| Crystal | System | Method | Result | lab value |
|---|---|---|---|---|
| delta-titanium(III) nitride | +2.4% strain applied along the [001] axis | DFT (PBE) | DOS within ~0.2 eV of E_F 0.437 states/eV per atom; mean Fermi velocity ⟨v_F⟩ 6.830 10⁵ m/s; ħω_p (directional average) 7.562 eV; intraband plasma frequency ω_p (E ∥ ab) 7.638 eV; Drude plasma frequency for light polarized along c 7.407 eV; bulk resistivity × MFP, directional mean 6.084 10⁻¹⁶ Ω m² | unstrained TiN (Fm-3m): plasma energy = 7 eV |
| WC-type niobium(III) nitride | +2% strain applied along the [11-20] axis | DFT-LDA | DOS within ~0.2 eV of E_F 0.121 states/eV per atom; ħω_p (directional average) 1.842 eV; bulk resistivity × MFP, directional mean 52.61 10⁻¹⁶ Ω m²; strain energy per atom 6.832 meV per atom; uniaxial stress σ (positive in tension) 10.01 GPa | NbN (Fm-3m): plasma energy = 10.6 eV (film, ellipsometry) |
| hcp hafnium metal | [0001], [11-20] shear strain component = +4.5% | r2SCAN meta-GGA | DOS within ~0.2 eV of E_F 0.697 states/eV per atom; mean Fermi velocity ⟨v_F⟩ 4.379 10⁵ m/s; ħω_p (directional average) 4.240 eV; bulk resistivity × MFP, directional mean 13.92 10⁻¹⁶ Ω m²; strain energy per atom 8.939 meV per atom; τ 2.750 GPa | - |
| MAX-phase InNZr2 | - | TPSS | DOS within ~0.2 eV of E_F 0.413 states/eV per atom | - |